Crystal, Space group, System, Theory, Remark, Result, measured
monoclinic digallium triselenide, -, -, DFT-PBE, -, volume 26.2 Å³ per atom, volume = 24.56 Å³/atom (diffraction)
La2ScAl3O9, Cmmm, -, AM05, -, calculated bandgap energy 2.20 eV, -
Pb2AsPS6, C2/m, -, DFT-PBEsol, doubtful: it includes the strain energy of another functional's geometry, formation enthalpy -0.12 eV/atom, -
Ba2Hf2N3F3, P-4m2, -, HSE06@PBE, -, calculated Eg^dir 3.563 eV, -
Cd2SeTe, No. 156, -, GW (G0W0 from PBEsol), -, calculated bandgap energy 0.80 eV, -
LuScTa2O8, No. 3, -, DFT-PBEsol, -, volume 11.9 Å³ per atom, -
WCoGe, P-62m, spins ferromagnetic, DFT-PBE, -, net magnetization 0.33 μB per atom, -
HfSi2N4, No. 160, "(11-20) biaxial strain, ε = -1%", HSE06@PBE, -, calculated bandgap energy 3.65 eV, -
Ga3Al3P5As, P3m1, +0.5% biaxial strain in the (0001) plane, RPBE, -, volume 22.2 Å³ per atom, -
Cd2Mn3O8, No. 12, "(010) biaxial strain, ε = +3%", DFT (LDA), -, "highest spin magnetic moment among all atomic sites 2.733 μ_B; average in-plane normal stress (+ tensile, − compressive) 8.802 GPa", -
potassium hexabromoselenate, No. 225, "(001) biaxial strain, ε = -1%", GLLB-SC, -, average electron effective mass 0.36 m_0, -
SrHfBi2Sb4, No. 123, at 4 GPa, LDA (VWN), "doubtful: the k-mesh, or the interpolation on it, may be too coarse", DOS(EF) 0.736 states/eV per atom, -